Computed values

compound	symmetry	case	method	remark	result	expt.
Cs2LiInCl6	P-3m1	+0.75% uniaxial strain along [1-100]	r²SCAN	without LO-TO splitting	highest zone-center phonon 342 cm-1	unstrained Cs2LiInCl6 (R-3m): highest zone-centre phonon = 321 cm⁻¹ (powder, Raman)
ScHfMo4	F-43m, #216	at 2.5 GPa	PBEsol	-	density of states within about 0.2 eV of the Fermi level 0.724 states/eV per atom	-